PBEsol predicts that Ni5CuAl4 in P4/mmm (on the lattice of Ni5CuGa4) has a DOS within ~0.2 eV of EF of 0.461 states/eV per atom. MS2 predicts that MnP-type PdGe (at 7.5 GPa) has a DOS within ~0.2 eV of EF of 0.227 states/eV per atom. TM gives AgCu in P21/m (+1.5% uniaxial strain along [001]) a DOS within ~0.2 eV of EF of 0.309 states/eV per atom. r2SCAN+rVV10 gives Ag5Sn2 in P-1 (+1.6% biaxial strain in the (010) plane) a DOS within ~0.2 eV of EF of 0.302 states/eV per atom. r2SCAN predicts that PtNi6Ge in P-6m2 (no spin) has a DOS within ~0.2 eV of EF of 1.741 states/eV per atom and a total energy minus that of the run with ferromagnetic starting moments of 23.49 meV per Ni atom. r2SCAN+SOC gives ZrTaNb6 in Amm2 (+2.4% shear strain between [001] and [010]) a DOS within ~0.2 eV of EF of 1.432 states/eV per atom. r2SCAN predicts that Mn4FeAl5 in P4/mmm has a DOS within ~0.2 eV of EF of 0.625 states/eV per atom, a spin polarisation in the vicinity of the Fermi level of -50.55 % and a largest single-site spin moment (m_max) of 2.661 μ_B. r2SCAN predicts that MnAu4Mg3 in I4/mmm has a DOS within ~0.2 eV of EF of 0.291 states/eV per atom, a spin polarisation in the vicinity of the Fermi level of -6.22 % and a largest single-site spin moment (m_max) of 4.141 μ_B. HSE06 predicts that Ti4O5 in I4/m (-2% biaxial strain in the (001) plane) (remark: doubtful) has a DOS within ~0.2 eV of EF of 0.242 states/eV per atom. r2SCAN gives Ni3FeS4 in I-42m a DOS within ~0.2 eV of EF of 0.907 states/eV per atom. r2SCAN predicts that RuMn2Al3 in P4/mmm has a DOS within ~0.2 eV of EF of 0.397 states/eV per atom, a spin polarisation in the vicinity of the Fermi level of -21.64 % and a largest single-site spin moment (m_max) of 3.157 μ_B. v2-sregTM gives MnAu2Ag6 in P-1 (+1% uniaxial strain along [100]) a DOS within ~0.2 eV of EF of 0.334 states/eV per atom, a spin polarisation in the vicinity of the Fermi level of -17.84 % and a largest single-site spin moment (m_max) of 4.036 μ_B. LDA predicts that Ti2MoGe6 in C222 (+0.5% biaxial strain in the (001) plane) has a DOS within ~0.2 eV of EF of 0.317 states/eV per atom, a strain energy per atom of 0.778 meV/atom and a mean in-plane stress σ∥ (positive = tensile) of 1.634 GPa. WC predicts that Sc3TaSn2 in P-3m1 has a DOS within ~0.2 eV of EF of 1.000 states/eV per atom. optB88-vdW gives PdAu4Ag3 in I4/mmm (-1.2% biaxial strain in the (001) plane) a DOS within ~0.2 eV of EF of 0.315 states/eV per atom. r2SCAN predicts that hcp Ni (-2% biaxial strain in the (10-10) plane) has a DOS within ~0.2 eV of EF of 1.736 states/eV per atom, a mean Fermi speed of 2.272 10⁵ m/s, a spin polarisation in the vicinity of the Fermi level of -83.69 %, a largest single-site spin moment (m_max) of 0.738 μ_B, a strain energy per atom of 12.36 meV/atom and a mean in-plane stress σ∥ (positive = tensile) of -8.043 GPa. Experiment gives unstrained Ni (Fm-3m) an ordered moment of 0.6 μB (for Ni, reduced to saturation at 0 K). HSE06 gives Sc3SiS2 in Immm (+1% biaxial strain in the (001) plane, other dimensions held) a DOS within ~0.2 eV of EF of 0.238 states/eV per atom, a strain energy per atom of 2.613 meV/atom and a mean in-plane stress σ∥ (positive = tensile) of 2.243 GPa. AM05 gives ScPtAg2 in P4/mmm a DOS within ~0.2 eV of EF of 0.656 states/eV per atom and a mean Fermi speed of 4.478 10⁵ m/s. PBEsol predicts that Na2ScTiO4 in P2/m (+2.4% biaxial strain in the (001) plane, other dimensions held) has a DOS within ~0.2 eV of EF of 0.388 states/eV per atom, a spin polarisation in the vicinity of the Fermi level of 90.81 %, a largest single-site spin moment (m_max) of 0.759 μ_B, a strain energy per atom of 11.68 meV/atom and a mean in-plane stress σ∥ (positive = tensile) of 7.034 GPa. BEEF-vdW gives Ta7Ni in I4/mmm a DOS within ~0.2 eV of EF of 0.777 states/eV per atom. LDA predicts that Fe6CoAl in P4/mmm has a DOS within ~0.2 eV of EF of 0.894 states/eV per atom, a spin polarisation in the vicinity of the Fermi level of -10.40 % and a largest single-site spin moment (m_max) of 2.217 μ_B. r2SCAN+D3(BJ) predicts that Ga4AlN2As3 in R3m has a DOS within ~0.2 eV of EF of 0.063 states/eV per atom. PBEsol gives AgPtAu6 in I4/mmm a DOS within ~0.2 eV of EF of 0.330 states/eV per atom, a G_VRH of 30.58 GPa, a Young's modulus (Voigt–Reuss–Hill average) of 86.80 GPa, a second-order elastic constant C11 of 206.4 GPa, a second-order elastic constant C12 of 156.1 GPa and a second-order elastic constant C13 of 172.5 GPa. PBEsol gives FePdAs in P4/nmm a DOS within ~0.2 eV of EF of 0.937 states/eV per atom, a spin polarisation in the vicinity of the Fermi level of -79.58 % and a largest single-site spin moment (m_max) of 1.060 μ_B.